{"formula": "Ni3In2Sb", "sg": "P6/mmm", "xc": "DFT-r2SCAN", "theoretical VBM–CBM gap [eV]": 0.00}
{"formula": "MoRe2B6", "sg": "P6_3/mmc", "xc": "DFT-r2SCAN", "shear modulus of elasticity [GPa]": 270, "modulus of elasticity [GPa]": 640}
{"formula": "RbSbS2", "sg": "Cc", "xc": "DFT-r2SCAN", "r2SCAN electronic dielectric constant": 4.32}
{"formula": "HgSiF6", "sg": "R-3", "xc": "DFT-r2SCAN", "theoretical density [g/cm³]": 5.71, "E_compound − E_competing phases [meV per atom]": -21, "cohesive energy per atom [eV/atom]": 4.04}
{"formula": "BaZnO2", "sg": "Pbca", "experimental value": "BaZnO2 (P3121): volume 16.84 Å³/atom (diffraction)", "xc": "r2SCAN+rVV10", "volume per atom [Å³/atom]": 15.5}
{"formula": "Li3Pt2In3", "sg": "P-4m2", "xc": "r2SCAN, from the Fermi surface", "average plasma frequency [eV]": 6.48}
{"formula": "ScGa2Ge(111) surface", "sg": "P4/mmm", "xc": "DFT-r2SCAN", "electron work function [eV]": 4.11}
{"formula": "KAgTa2Si4O14(001) surface", "sg": "P2_1", "xc": "DFT-r2SCAN", "surface energy [J/m²]": 1.25}
{"formula": "K6Na2LiSb3Se6S6", "sg": "Fmm2", "xc": "r2SCAN+rVV10", "theoretical density [g/cm³]": 3.36, "cohesive energy per atom [eV/atom]": 3.19}
{"formula": "HfAl3C3", "sg": "P63/mmc", "xc": "DFT-r2SCAN", "lowest principal plasma energy [eV]": 0.97, "Ep,mid/Ep,max of the three principal plasma energies": 1, "solar-weighted absorptance of a planar surface [%]": 55, "visible light transmission (VLT) at 200 nm film thickness [%]": 11, "−Re(ε)/Im(ε) at a wavelength of 555 nm": 0.00, "reflectivity at 555 nm [%]": 21}
{"formula": "HfTi3W2Al2", "sg": "Pn-3m", "xc": "DFT-r2SCAN", "theoretical density [g/cm³]": 9.29, "E_compound − E_competing phases [meV per atom]": 91, "cohesive energy per atom [eV/atom]": 5.66, "electronic DOS g(EF) [per eV per atom]": 0.60}
{"formula": "Ti4Ru7As6", "sg": "Im-3m", "xc": "Meep, on r2SCAN", "extinction ratio of the wire-grid polariser at a wavelength of 365 nm [dB]": 37.7, "WGP transmission T (λ = 365 nm) [%]": 65}
{"formula": "Fe2Pd", "sg": "Cmcm", "xc": "DFT-r2SCAN", "E_f [eV/atom]": -0.03}
{"formula": "TaNi2Te2", "sg": "P-3m1", "xc": "DFT-r2SCAN", "remark": "the magnetic order is undecided", "magnetization M [Bohr magnetons per atom]": 0.00}
{"formula": "CaTm5MgS8", "sg": "P4_2/mmc", "xc": "DFT-r2SCAN", "lowest principal plasma energy [eV]": 3.40, "Ep,mid/Ep,max of the three principal plasma energies": 0.81, "solar-weighted absorptance of a planar surface [%]": 54, "visible light transmission (VLT) at 200 nm film thickness [%]": 8, "−Re(ε)/Im(ε) at a wavelength of 555 nm": 0.00, "reflectivity at 555 nm [%]": 9}
{"formula": "zinc-blende GaN", "sg": "F-43m", "xc": "G₀W₀@r2SCAN, before the exciton", "theoretical G0W0 band gap without excitonic effects [eV]": 3.32}